crystal & symmetry & case & expt. & method & theoretical band gap [eV] \\
\hline
CsPbCO$_{3}$F & P$\bar{6}$m2, No. 187 & +0.5% equibiaxial strain in (0001) & unstrained CsPbCO3F (P-6m2): band gap 4.15 eV & LMBJ & 5.45 \\
Li$_{4}$HgP$_{2}$ (lithium mercury phosphide) & R$\bar{3}$m, No. 166 & - & - & DFT-HSE06 & 1.06 \\
NaK3ZrSe4 & P-43m & on the lattice of NaAg3ZrSe4 & - & r2SCAN0 & 3.48 \\
Al6PAs2Sb3 & P3m1 & +1.5% biaxial strain in the (0001) plane, other dimensions held & - & M05 & 1.50 \\